First-principles data

Within DFT (r2SCAN), Au (space group Fm-3m) is found to have an absorption cross section per unit volume of a small sphere in water from 400 to 700 nm of 33 μm²/μm³ and an absorption cross section per unit volume of a small sphere in water from 700 to 1350 nm of 0.59 μm²/μm³.
Within DFT (r2SCAN), PdRhSc2 (space group No. 225) is found to have a ħω_p of 5.85 eV, an rms Fermi velocity ⟨v_F²⟩^(1/2) of 6.48 ×10⁵ m/s and a ρλ of 9.66 ×10⁻¹⁶ Ω m².
AuPdLa (space group No. 189) was studied in DFT (r2SCAN), where its R at λ = 450 nm equals 41 %, its R at λ = 550 nm equals 41 %, its R at λ = 633 nm equals 48 % and its R at λ = 650 nm equals 49 %.
Within r2SCAN+rVV10, stannous oxalate (SnC2O4) (space group No. 15) is found to have a bulk modulus B0 of 21 GPa.
Within r2SCAN+U, Sr2YCu2CoO7 (space group Ima2) is found to have a principal component of the electric field gradient at the strontium site of -4.38 ×10²¹ V/m², a strontium electric field gradient (EFG) asymmetry parameter of 0.35, an unsigned quadrupole coupling constant (QCC) of Sr of 32.3 MHz, a highest pure quadrupole resonance frequency of strontium of 5.33 MHz, a principal component of the electric field gradient at the yttrium site of -2.85 ×10²¹ V/m² and an yttrium electric field gradient (EFG) asymmetry parameter of 0.04.
Within DFT (r2SCAN), Ga4PdNiSc2 (space group No. 38) is found to have an electron occupation of the 4s subshell per gallium atom of 1.1, a Ga 4s-band center vs. EF (occupied states) of -6.85 eV, an electron occupation of the 4p subshell per gallium atom of 2.4 and a Ga 4p-band center vs. EF (occupied states) of -3.19 eV.
Within r2SCAN+SOC, chromium oxide hydroxide (CrO(OH)) (space group No. 160) is found to have a MAE density of 0.27 MJ/m³ and a magnetic anisotropy energy (MAE) of 0.057 meV per magnetic atom.
Within DFT (r2SCAN), PtCo2La5 (space group No. 140) is found to have a mean net atomic charge of La from Bader analysis of 0.95 e, a mean net atomic charge of Co from Bader analysis of -1.35 e and a mean net atomic charge of Pt from Bader analysis of -2.03 e.
Within DFT (r2SCAN), AlYbLiCl6 (space group No. 163) is found to have a formation energy per atom of -2.1 eV/atom.
CuSrBaGeSi2 (space group No. 69) was studied in DFT (r2SCAN), where its unsigned quadrupole coupling constant (QCC) of Sr equals 10.9 MHz, its highest pure quadrupole resonance frequency of strontium equals 1.81 MHz, its principal component of the electric field gradient at the copper site equals 5.97 ×10²¹ V/m², its copper electric field gradient (EFG) asymmetry parameter equals 0.41, its unsigned quadrupole coupling constant (QCC) of Cu equals 31.7 MHz and its highest pure quadrupole resonance frequency of copper equals 16.3 MHz.
Within hybrid DFT (HSE06), GaCaLiP2 (space group No. 12) is found to have a calculated bandgap energy of 1.6 eV.
Ag2Sc3 (space group No. 123) was studied in DFT (r2SCAN), where its electron count per formula unit in the interstitial region equals 0.22.
Within DFT (r2SCAN), RuMgSb (space group No. 129) is found to have a shear modulus G of 43.2 GPa, a Young's modulus of elasticity of 113 GPa, a lateral contraction ratio ν of 0.31, a density ρ of 7.00 g/cm^3, a bulk modulus of 96.6 GPa and a universal anisotropy index A^U of 1.6.
ZnPt2Ni (space group No. 65) was studied in DFT (r2SCAN), where its mean net atomic charge of Ni from Bader analysis equals 0.40 e, its mean net atomic charge of Pt from Bader analysis equals -0.55 e and its mean net atomic charge of Zn from Bader analysis equals 0.69 e.
AuMgAs (space group No. 216) was studied in DFT (r2SCAN), where its ħω_p equals 2.93 eV, its rms Fermi velocity ⟨v_F²⟩^(1/2) equals 7.54 ×10⁵ m/s and its ρλ equals 43.9 ×10⁻¹⁶ Ω m².
Within r2SCAN+rVV10, C20H44N4NiO4P2S4 (space group No. 2) is found to have a N–H nearest-neighbor distance of 1.02 Å, a H–C nearest-neighbor distance of 1.09 Å, a N–C nearest-neighbor distance of 1.32 Å, a C–O nearest-neighbor distance of 1.46 Å, a P–O nearest-neighbor distance of 1.58 Å and a C–S nearest-neighbor distance of 1.73 Å.
C4H14I6N2Pb (space group P21/c) was studied in r2SCAN shifted to the HSE06 gap+SOC, where its calculated absorption edge offset above Eg equals 0.00 eV, its photon energy at which the direct absorption coefficient reaches 10 μm⁻¹ equals 2.76 eV, its α at 589 nm (direct transitions only) equals 1.5 per μm and its ideal solar cell efficiency for a 0.5 μm thick absorber with direct absorption only equals 20.3 %.
Sn2MnSbTe5 (space group No. 36) was studied in r2SCAN+rVV10, where its unsigned quadrupole coupling constant (QCC) of Sb equals 182 MHz and its highest pure quadrupole resonance frequency of antimony equals 54.7 MHz.
In experiments on MoTe0.5Se1.5 (alloy, P63/mmc), the optical gap is 1.42 eV (1 layer, photoluminescence peak). ordered MoTe0.5Se1.5 (space group No. 187) was studied in r2SCAN+rVV10, where its calculated minimum direct energy gap equals 0.75 eV and its calculated energy gap including spin-orbit interaction equals 0.63 eV.
RbKPb2As2 (space group P3m1) was studied in r2SCAN shifted to the HSE06 gap+SOC, where its calculated absorption edge offset above Eg equals 0.07 eV, its photon energy at which the direct absorption coefficient reaches 10 μm⁻¹ equals 1.53 eV, its α at 589 nm (direct transitions only) equals 25 per μm and its ideal solar cell efficiency for a 0.5 μm thick absorber with direct absorption only equals 11.1 %.
Within r2SCAN+U shifted to the HSE06 gap, FeYBa2O6 (space group No. 225) is found to have an α at 589 nm (direct transitions only) of 0.060 per μm and an ideal solar cell efficiency for a 0.5 μm thick absorber with direct absorption only of 13.9 %.
Within hybrid DFT (HSE06), In3OCl7 (space group No. 156) is found to have a calculated minimum direct energy gap of 4.21 eV and a calculated energy gap including spin-orbit interaction of 4.20 eV.
C2H9ClFeN3O3S (space group No. 2) was studied in r2SCAN+rVV10, where its electron occupation of the 2p subshell per nitrogen atom equals 3.2, its centroid of the occupied N 2p PDOS (E_VBM = 0) equals -7.07 eV, its electron occupation of the 1s subshell per hydrogen atom equals 0.5, its centroid of the occupied H 1s PDOS (E_VBM = 0) equals -6.67 eV, its electron occupation of the 3p subshell per sulfur atom equals 4.1 and its centroid of the occupied S 3p PDOS (E_VBM = 0) equals -3.36 eV.
Within r2SCAN+rVV10, PuBr2 (space group P-3m1) is found to have a wavelength of the dip in R(λ) of 420 nm and a reflectivity at the dip of 9 %.